Simulation summary

crystal  symmetry  method  enthalpy of formation [eV per atom]  observed
D03 Mn3Si  -  vdW-DF-cx  -0.36  formation enthalpy -103 kJ/mol (298 K)
NaH  Fm-3m  B3LYP  -0.31  formation enthalpy -13.7 kcal/mol (rock-salt, 298 K)
MnP-type PtSi  -  DFT (PBE)  -0.67  formation enthalpy -120 kJ/mol (298.15 K)
chalcopyrite ZnGeP2  -  vdW-DF3-opt2  -0.22  formation enthalpy -96.7 kJ/mol
Ba3Cr2O8  R-3m, no. 166  PBE0  -2.48  -
AgSbO3  Fd-3m  vdW-DF2  -1.09  -
AlB2-type ThSi2  -  PET-OMATPES (a learned potential that was trained on r2SCAN), at its own relaxed structure and not DFT's  -0.62  formation enthalpy -174.1 kJ/mol (hexagonal, 298 K)
CeNi2Al3  P6/mmm  DFT (r2SCAN)  -0.62  -
Cs3Sb2I9  P-3m1, no. 164  vdW-DF-cx  -0.92  -
Ta4AlC3 MAX phase  -  HSE06, corrected for spin-orbit coupling  -0.62  -
Re4Si7  Cm, no. 8  vdW-DF3-opt2  -0.39  -
rock-salt HoN  -  DFT (PBE)  -1.72  formation enthalpy -356 kJ/mol (rock salt)
delta3-MoN  -  PBE+D3  -0.51  MoN (phase not stated): formation enthalpy -70 kJ/mol
CaB3O3(OH)5·4H2O  P21/c  r2SCANh  -1.65  -
Laves phase CsBi2  Fd-3m  B3LYP  -0.23  -
half-Heusler DyNiSb  -  hybrid DFT (HSE06)  -1.08  -